Computed values

## Cd3ZnS4 (Pmm2)
PBEsol results
mean atomic volume: 23.3 A^3/atom

## tetragonal LaVO4 (I41/amd)
PET-MAD-S 1.6+D3(BJ) (machine-learned potential) results
mean atomic volume: 15.0 A^3/atom
experiment: LaVO4 (P21/c): volume 13.90 Å³/atom (293 K, diffraction)

## Mg<sub>2</sub>Zn<sub>2</sub>S<sub>3</sub>Se (Pmm2, No. 25)
PBEsol results
mean atomic volume: 21.6 A^3/atom

## LuAlO<sub>3</sub> (LuAP) (I4/mcm, No. 140)
PBE results
mean atomic volume: 10.1 A^3/atom

## Ge<sub>4</sub>SnSiN<sub>8</sub> (R3m, No. 160)
LDA results
mean atomic volume: 9.9 A^3/atom

## Sr2HfTiO6 (Fm-3m)
PBEsol+U results
mean atomic volume: 12.8 A^3/atom

## NbWSe<sub>4</sub> (Cm, No. 8)
PBE+D3(BJ) results
mean atomic volume: 20.2 A^3/atom

## Tl3NSe3 (R3m)
PBE results
mean atomic volume: 27.8 A^3/atom

## W<sub>2</sub>MoO<sub>9</sub> (Cmmm, No. 65)
PBEsol results
mean atomic volume: 15.0 A^3/atom

## ordered Sn<sub>2.5</sub>Ge<sub>0.5</sub>N<sub>4</sub> (Pm, No. 6)
PBEsol results
mean atomic volume: 15.6 A^3/atom

## ordered Cd<sub>0.25</sub>Mg<sub>0.75</sub>Se (P-43m, No. 215)
WC results
mean atomic volume: 27.3 A^3/atom

## AlScO<sub>3</sub> (C2/m, No. 12)
PBE results
mean atomic volume: 11.5 A^3/atom
experiment: AlScO3 (Pnma): volume 9.30 Å³/atom (diffraction)

## ZnCuRh<sub>4</sub>O<sub>8</sub> (F-43m, No. 216)
MACE-MPA-0 (machine-learned potential) results
mean atomic volume: 11.5 A^3/atom

## TiNiAl4 (Amm2)
PET-OMat-S (machine-learned potential) results
mean atomic volume: 14.7 A^3/atom

## β-NaFeO2-type magnesium silicon nitride
PET-OMAD-S (machine-learned potential) results
mean atomic volume: 10.7 A^3/atom

## Cs<sub>3</sub>TeF (Pm-3m, No. 221)
RPBE results
mean atomic volume: 44.3 A^3/atom

## rutile titanium dioxide
SevenNet-0+D3(BJ) (machine-learned potential) results
mean atomic volume: 10.5 A^3/atom
experiment: volume 10.39 Å³/atom (diffraction)

## γ′-AlNi<sub>3</sub>
EAM (force field) results
mean atomic volume: 11.0 A^3/atom

## NiAl<sub>5</sub> (P2/m, No. 10)
r2SCAN results
mean atomic volume: 14.5 A^3/atom

## ordered ZnTe<sub>0.25</sub>S<sub>0.75</sub> (P-43m, No. 215)
r2SCAN results
mean atomic volume: 21.7 A^3/atom

## NiAsSe (P2<sub>1</sub>3, No. 198)
PET-OMat-S (machine-learned potential) results
mean atomic volume: 16.8 A^3/atom
experiment: volume 16.66 Å³/atom (diffraction)

## Si7C (P-43m)
GFN1-xTB (tight binding) results
mean atomic volume: 18.9 A^3/atom

## ordered In<sub>0.5</sub>Al<sub>0.5</sub>Sb (P3m1, No. 156)
r2SCAN results
mean atomic volume: 32.3 A^3/atom

## YSc<sub>2</sub>InN<sub>4</sub> (I-4m2, No. 119)
PBE results
mean atomic volume: 12.7 A^3/atom

## Pb<sub>6</sub>S<sub>5</sub>Se (C2/m, No. 12)
PBEsol results
mean atomic volume: 26.2 A^3/atom

## GaAs (gallium arsenide) (P6<sub>3</sub>/mmc, No. 194)
PBE results
mean atomic volume: 19.9 A^3/atom
experiment: GaAs (F-43m): volume 22.59 Å³/atom (diffraction)

## CuSe2 (Pa-3)
LDA results
mean atomic volume: 17.9 A^3/atom
experiment: CuSe2 (Pnnm): volume 19.43 Å³/atom (diffraction)

## α-nickel(II) sulfide (P6<sub>3</sub>/mmc, No. 194)
PBE results
mean atomic volume: 13.4 A^3/atom
experiment: volume 13.60 Å³/atom (diffraction)

## W<sub>2</sub>MoSi<sub>6</sub> (C2/m, No. 12)
PBE results
mean atomic volume: 13.6 A^3/atom

## rutile tin dioxide (P4<sub>2</sub>/mnm, No. 136)
MACE-MPA-0 (machine-learned potential) results
mean atomic volume: 12.5 A^3/atom
experiment: volume 11.92 Å³/atom (diffraction)

## La<sub>3</sub>SeS<sub>2</sub> (Immm, No. 71)
PET-OMAD-S (machine-learned potential) results
mean atomic volume: 25.5 A^3/atom

## α-iron
PBEsol results
mean atomic volume: 10.8 A^3/atom
experiment: volume 11.64 Å³/atom (10 K, diffraction)